Simulation summary

cubic ReO3 (Pm-3m), +1% uniaxial strain along [111] by DFT (PBEsol) => average volume per atom 13 A^3/atom [lab value: unstrained ReO3 (Pm-3m): volume = 13.02 Å³/atom (diffraction)]
Cd3HgSb4AsP3 (Cm) by HSE06 hybrid DFT => average volume per atom 24 A^3/atom
Co2Sn3Pb (Fmm2), at 8 GPa by r2SCAN+SOC => average volume per atom 17 A^3/atom
indium antimonate (P21/c) by r2SCAN meta-GGA => average volume per atom 12 A^3/atom
NaAuS (Cmcm) by PET-OMat-S (machine-learned potential) => average volume per atom 24 A^3/atom
Ba2Al4Si3Ge (P-4m2) by PET-MAD-S 1.6 (machine-learned potential) => average volume per atom 22 A^3/atom
Sc4SbTe4 (C2/m) by DFT-LDA => average volume per atom 26 A^3/atom
Fe4AsP (Imma) by SevenNet-l3i5 (machine-learned potential) (remark: not the ground state) => average volume per atom 12 A^3/atom
monoclinic tungsten diphosphide, -3% axial strain in the [100] direction by HSEsol => average volume per atom 14 A^3/atom [lab value: unstrained WP2 (C2/m): volume = 14.60 Å³/atom (diffraction)]
Ti3Zn2In (Cmmm) by DFT (PBEsol) => average volume per atom 16 A^3/atom
BeAg2TiS4 (I-42m), -1% axial strain in the [100] direction by DFT (PBEsol) => average volume per atom 19 A^3/atom
Ca2IrO3 (Immm) by r2SCAN-L => average volume per atom 13 A^3/atom
Cd3ZnSeTe3 (R3m) by r2SCAN+D3(BJ)-ATM => average volume per atom 31 A^3/atom
YFeB2O6 (R-3) by r2SCAN meta-GGA (remark: not the ground state) => average volume per atom 10 A^3/atom
AsCl2Br (P1), at 4 GPa by HSE06+D3 => average volume per atom 25 A^3/atom
La4SeO3 (Pm-3m) by DFT-LDA => average volume per atom 19 A^3/atom
CdHgSeTe (R3m), +3% (0001) biaxial strain by HSE12 => average volume per atom 33 A^3/atom
B2NAs (Pmn21) by DFT (PBEsol) => average volume per atom 9 A^3/atom
calcium selenogallate (P-42m) by DFT-LDA => average volume per atom 27 A^3/atom [lab value: CaGa2Se4 (Fddd): volume = 25.00 Å³/atom (diffraction)]
RuCuAl2 (Fm-3m) by HSE06 hybrid DFT => average volume per atom 13 A^3/atom
IST (Immm), at 1 GPa by r2SCAN meta-GGA => average volume per atom 29 A^3/atom
Sr2MgAs2 (Cmc21) by DFT (PBEsol) => average volume per atom 28 A^3/atom
SrPt2ZnIn (I-4m2) by r2SCAN meta-GGA => average volume per atom 21 A^3/atom
La2BiO2 (I4/mmm) by WC => average volume per atom 23 A^3/atom
Ta2P3 (P-6m2) by r2SCAN meta-GGA => average volume per atom 17 A^3/atom
AgCu5 (R32) by PET-OMAD-S (machine-learned potential) => average volume per atom 12 A^3/atom
CaMgIn (P4/nmm), at 2 GPa by r2SCAN+SOC => average volume per atom 27 A^3/atom
MoRh (P21/m) by r2SCAN+SOC => average volume per atom 14 A^3/atom
ordered CaTe0.25Se0.75 (Pm-3m) by PET-OMat-S (machine-learned potential) => average volume per atom 28 A^3/atom
Sc2AuAl (P4/mmm) by vdW-DF2 => average volume per atom 21 A^3/atom
Ba3Fe2PbO9 (P-3m1) by PET-OMat-S (machine-learned potential) (remark: not the ground state) => average volume per atom 14 A^3/atom
TiNiSb (P4/nmm) by MS0 => average volume per atom 16 A^3/atom [lab value: TiNiSb (F-43m): volume = 16.87 Å³/atom (diffraction)]